Computed values

compound & symmetry & case & theory & remark & result & expt. \\
\hline
Co$_7$Ir$_2$Y$_3$ & R$\bar{3}$m, #166 & - & BEEF-vdW & doubtful: it includes the strain energy of another functional's geometry & enthalpy of formation -0.2 eV/atom & - \\
Ta11NbCr4 & Pm-3m & -2% uniaxial strain along [111] & DFT (r2SCAN) & - & unit cell dimension a 6.393 Å; theoretical density 14.57 g/cm3; nearest-neighbor distance averaged over all atoms 2.708 Å; shortest Nb–neighbor distance in the first coordination shell 2.717 Å; longest Nb bond length in the first coordination shell 2.776 Å; mean transverse normal strain 0.882 % & - \\
FeMn$_5$ & Cmmm, #65 & - & DFT-LDA & doubtful: it includes the strain energy of another functional's geometry & enthalpy of formation 1.0 eV/atom & - \\
MnNbGaC & P-6m2 & - & HSEsol & - & cell volume per atom 13 Å^3/atom & - \\
Al$_6$As$_3$GaP$_4$ & R3m, #160 & - & DFT (PBEsol) & - & hole eff. mass (directional harmonic avg.) 0.285 m_0 & - \\
Pd$_2$Se$_3$ & Cmcm, #63 & - & r2SCAN+rVV10 & - & cell volume per atom 23 Å^3/atom & - \\
Sc2Hf5ZrN8 & I4/mmm & -3% biaxial strain in the (110) plane, other dimensions held & DFT (PBEsol) & - & DOS within ~0.4 eV of E$_F$ 0.267 states/eV per atom; strain energy 50.56 meV per atom; average in-plane stress (σ$_{xx}$ + σ$_{yy}$)/2 (tensile > 0) -25.71 GPa & - \\
γ-glycine (C$_2$H$_5$NO$_2$) & - & - & HSE06+D3 & - & calculated E$_g$^dir 6.989 eV & optical gap 4.86 eV (UV-vis transmission) \\
Fe$_3$Mn & P2/m, #10 & - & DFT (PBEsol) & - & cell volume per atom 11 Å^3/atom & - \\
CClN & R3m & - & r2SCAN+D3(BJ) & - & electron effective mass 1.04 m_0 & - \\
CsRb2Ag3As2 & R-3m & - & DD-RSH-CAM & - & calculated E$_g$^dir 2.343 eV & - \\
Fe$_5$Ni$_6$Sn & C2/m, #12 & - & MACE-MPA-0 (machine-learned potential) & without LO-TO splitting & highest phonon wavenumber at q = 0 (without LO–TO splitting) 285 cm⁻¹ & - \\
BaSrY2O5 & P-1 & +0.75% biaxial strain in the (001) plane & DFT (r2SCAN) & - & unit cell dimension a 6.520 Å; b-axis length 6.573 Å; lattice constant c 8.171 Å; theoretical density 5.294 g/cm3; nearest-neighbor distance averaged over all atoms 2.324 Å; shortest Y–neighbor distance in the first coordination shell 2.207 Å & - \\
AlCr$_4$W & F$\bar{4}$3m, #216 & - & DFT (r2SCAN) & - & unit cell dimension a 6.720 Å; theoretical density 9.165 g/cm3; nearest-neighbor distance averaged over all atoms 2.509 Å & - \\
Ta2NiMo6 & C2/m & - & PET-OMat-S (machine-learned potential) & - & enthalpy of formation 0.0 eV/atom & - \\
Ni$_7$W & P$\bar{6}$m2, #187 & - & DFT-LDA & doubtful: it includes the strain energy of another functional's geometry & enthalpy of formation 0.0 eV/atom & - \\